First-principles data

Calculations on Ag₃Al₂GaSe₆ [No. 5] with rSCAN yield a calculated band gap of 0.90 eV.
With DD-PBE0, we obtain for ordered In₀.₂₅Al₀.₇₅Sb [No. 215] (pressure: 2 GPa) a calculated band gap of 1.29 eV.
With PBEsol, we obtain for Y₂RuZn [No. 123] a calculated band gap of 0.00 eV.
With HSE06, we obtain for Y3Ru2Ga [P4/mmm] a calculated band gap of 0.00 eV.
Calculations on ordered MgSiP₁.₅As₀.₅ [No. 5] with HSE06 yield a calculated band gap of 1.95 eV.
With r2SCAN, we obtain for VNbW₂C₂ [No. 6] a calculated band gap of 0.00 eV.
With WC, we obtain for ZnLaAg2 [R-3m] a calculated band gap of 0.00 eV.
Calculations on CaYAsS [No. 160] with revPBE0 yield a calculated band gap of 1.69 eV.
Experimentally, Sr2GaSbO6 (I4/m) has a band gap of 3.83 eV (B-site ordered tetragonal double perovskite, powder, 300 K, diffuse reflectance). Calculations on Sr2GaSbO6 [I4/m] with HSE06 yield a calculated band gap of 3.23 eV.
Calculations on Li₂CdSnTe₄ [No. 121] with HISS yield a calculated band gap of 1.95 eV.
With PBEsol, we obtain for BaPdBiO6 [P312] (on the lattice of BaPdSbO6) a calculated band gap of 0.00 eV.
Calculations on Ti₆Al₂C [No. 189] with HSE06 yield a calculated band gap of 0.00 eV.